Q: What does PET-OMAD-S (machine-learned potential) give for chalcopyrite ZnGeSb2 (space group I-42d) (+3% biaxial strain in the (001) plane, other dimensions held)?
A: The frequency of the lowest Γ-point optical mode (negative values denote imaginary frequencies) is 60.13 cm⁻¹.

Q: What does PET-OMat-S (machine-learned potential) give for Zn3Al (space group Pm-3m)?
A: The V/N is 15.4 Å³ per atom.

Q: What does MS-B86bl give for CaZn$_3$Te$_4$ (calcium zinc telluride) (space group P$\bar{4}$m2, tetragonal)?
A: The heat of formation is -0.64 eV atom⁻¹.

Task: estimate the PET-OMAD-S (machine-learned potential) result for CaGa$_2$Si$_2$ (calcium gallium silicide) (space group P6$_3$/mmc, hexagonal).
Answer: elastic constant C$_{44}$ 22.97 GPa, Hill-averaged Poisson ratio 0.316, longitudinal wave speed c$_L$ in a polycrystal 4.846 km/s, transverse wave speed c$_T$ in a polycrystalline solid 2.513 km/s and Θ$_D$ (elastic) 306.8 K

Q: What does PET-OMAD-S (machine-learned potential) give for Au$_7$Cu intermetallic (space group Fmmm, orthorhombic) (remark: without LO-TO splitting)?
A: The ω$_{max}$(Γ) is 157 cm⁻¹.

Q: What does MACE-MPA-0 (machine-learned potential) give for Na3PS4 (space group Pmn21) (remark: without LO-TO splitting)?
A: The ω$_{max}$(Γ) is 513 cm⁻¹.
In the lab, Na3PS4 (P-421c) shows a highest zone-centre phonon of 570 cm⁻¹ (powder, 100 K, Raman).

Task: estimate the GGA-PBEsol result for Ac$_4$N$_2$S$_3$ (space group C2/m, monoclinic).
Answer: frequency of the lowest Γ-point optical mode (negative values denote imaginary frequencies) 61.95 cm⁻¹

Task: estimate the GGA-PBEsol result for CmPt$_2$ (space group Fd$\bar{3}$m, cubic) (remark: without LO-TO splitting).
Answer: ω$_{max}$(Γ) 231 cm⁻¹